First-principles data

- PdBaGeSi2 [I4mm, tetragonal]: rev-vdW-DF2 density of states within about 0.2 eV of the Fermi level 0.356 states/eV per atom
- Ti4AsSbBi2 [P2/m]: TM density of states within about 0.2 eV of the Fermi level 0.674 states/eV per atom
- ZrNiCuSi2 [I-4m2], -1.2% uniaxial strain along [100]: HSE06 hybrid DFT density of states within about 0.2 eV of the Fermi level 0.195 states/eV per atom, energy relative to the unstrained cell 1.293 meV/atom, uniaxial stress, positive in tension -2.413 GPa
- GaCdRhIr [F-43m, cubic]: optB86b-vdW density of states within about 0.2 eV of the Fermi level 0.312 states/eV per atom, mean Fermi velocity 7.349 10⁵ m/s
- YCoSi [P4/nmm]: vdW-DF-cx density of states within about 0.2 eV of the Fermi level 0.958 states/eV per atom, largest spin moment on one atom 0.000 μB
- Ta2NbAsSb2 [Amm2]: HSE06 hybrid DFT density of states within about 0.2 eV of the Fermi level 0.154 states/eV per atom, shear modulus (Hill average) 91.57 GPa, Young's modulus (Hill average) 229.6 GPa, Poisson's ratio (Hill average) 0.254, longitudinal speed of sound in a polycrystal 5.043 km/s, transverse speed of sound in a polycrystal 2.898 km/s
- CrCoGe [P63/mmc]: r2SCAN+SOC density of states within about 0.2 eV of the Fermi level 0.549 states/eV per atom, largest spin moment on one atom 2.940 μB, largest orbital moment on one atom, in size 0.017 μB
- W3HfC2As2 [P3m1, trigonal], on the lattice of HfTa3C2As2: r2SCAN meta-GGA density of states within about 0.2 eV of the Fermi level 0.460 states/eV per atom
- Al2Nb [P2/m, monoclinic]: WC density of states within about 0.2 eV of the Fermi level 0.498 states/eV per atom
- Sn2Rh [I4/mcm, tetragonal]: r2SCAN meta-GGA density of states within about 0.2 eV of the Fermi level 0.380 states/eV per atom
- SnGe5 [Imm2], +4.5% biaxial strain in the (010) plane: DFT-LDA density of states within about 0.2 eV of the Fermi level 0.059 states/eV per atom, energy relative to the unstrained cell 40.68 meV/atom, mean in-plane stress, positive in tension 5.624 GPa
- Sn2CdPbSb4 [I-4, tetragonal], +1.6% biaxial strain in the (001) plane: HSE06 hybrid DFT density of states within about 0.2 eV of the Fermi level 0.164 states/eV per atom, energy relative to the unstrained cell 2.050 meV/atom, mean in-plane stress, positive in tension 0.536 GPa
- AlTaHf [Ima2, orthorhombic], on the lattice of HfTaGa: HSE06 hybrid DFT density of states within about 0.2 eV of the Fermi level 0.319 states/eV per atom
- Ta4CP2N [P-3m1, trigonal]: r2SCAN+SOC density of states within about 0.2 eV of the Fermi level 0.421 states/eV per atom
- WAl2Cu [P4/mmm]: DFT (PBEsol) density of states within about 0.2 eV of the Fermi level 0.483 states/eV per atom, mean Fermi velocity 5.904 10⁵ m/s, shear modulus (Hill average) 58.35 GPa, Young's modulus (Hill average) 156.6 GPa, elastic constant C11 302.9 GPa, elastic constant C12 95.83 GPa
- Ni2Al [I4/mmm, tetragonal]: r2SCAN+SOC density of states within about 0.2 eV of the Fermi level 0.622 states/eV per atom, mean Fermi velocity 3.810 10⁵ m/s
- ordered SnSSe0.5Te0.5 [P3m1, trigonal]: optB88-vdW density of states within about 0.2 eV of the Fermi level 0.241 states/eV per atom
- Pd2MgCa2 [Immm, orthorhombic]: r2SCAN meta-GGA density of states within about 0.2 eV of the Fermi level 0.399 states/eV per atom
- ScAlGa [I4/mmm]: WC density of states within about 0.2 eV of the Fermi level 0.521 states/eV per atom
- Zn2AgLa [F-43m, cubic], on the lattice of ScAgZn2: DFT (PBEsol) density of states within about 0.2 eV of the Fermi level 0.286 states/eV per atom, mean Fermi velocity 5.583 10⁵ m/s, Drude plasma energy (mean over directions) 3.873 eV, resistivity times mean free path, ρλ (mean over directions) 21.03 10⁻¹⁶ Ω m²
- Al2Zn4In [C2/m, monoclinic]: r2SCAN meta-GGA density of states within about 0.2 eV of the Fermi level 0.301 states/eV per atom
- In2Al2GaN4As [Imm2]: DFT-LDA density of states within about 0.2 eV of the Fermi level 0.049 states/eV per atom
- CuInCa2P2 [P-6m2, hexagonal]: DFT-LDA density of states within about 0.2 eV of the Fermi level 0.466 states/eV per atom
- ordered Sc2TiMg0.5Zn0.5N [I4/mmm, tetragonal]: DFT (PBEsol) density of states within about 0.2 eV of the Fermi level 0.598 states/eV per atom
- ordered Sn0.9Si0.1 [R3m, rhombohedral], +3% biaxial strain in the (0001) plane: MGGAC density of states within about 0.2 eV of the Fermi level 0.051 states/eV per atom
- Fe3Si [Fm-3m]: DFT-LDA density of states within about 0.2 eV of the Fermi level 1.016 states/eV per atom, mean Fermi velocity 1.953 10⁵ m/s, spin polarisation near the Fermi level 12.47 %, largest spin moment on one atom 2.455 μB; vs experimental value: ordered moment = 2.4 μB (for Fe)
- NbPt [Pmma], +0.8% uniaxial strain along [001]: r2SCAN meta-GGA density of states within about 0.2 eV of the Fermi level 0.831 states/eV per atom, mean Fermi velocity 4.182 10⁵ m/s, energy relative to the unstrained cell 0.994 meV/atom, uniaxial stress, positive in tension 2.474 GPa
- W5Nb3 [Pm]: TPSS density of states within about 0.2 eV of the Fermi level 0.781 states/eV per atom
- Rh3Nb2Mn [P4/mmm, tetragonal]: r2SCAN+rVV10 (remark: not the ground state) density of states within about 0.2 eV of the Fermi level 0.777 states/eV per atom, spin polarisation near the Fermi level 11.69 %, largest spin moment on one atom 3.990 μB
- Hf2GaSi3 [R-3m]: DFT (PBEsol) density of states within about 0.2 eV of the Fermi level 0.483 states/eV per atom, shear modulus (Hill average) 22.44 GPa, Young's modulus (Hill average) 63.75 GPa, elastic constant C11 158.0 GPa, elastic constant C12 119.3 GPa, elastic constant C13 117.4 GPa
- Ta2Se3 [P21/m, monoclinic], +2.4% biaxial strain in the (100) plane: r2SCAN+SOC density of states within about 0.2 eV of the Fermi level 0.383 states/eV per atom
- bcc rubidium: WC density of states within about 0.2 eV of the Fermi level 0.910 states/eV per atom, mean Fermi velocity 7.417 10⁵ m/s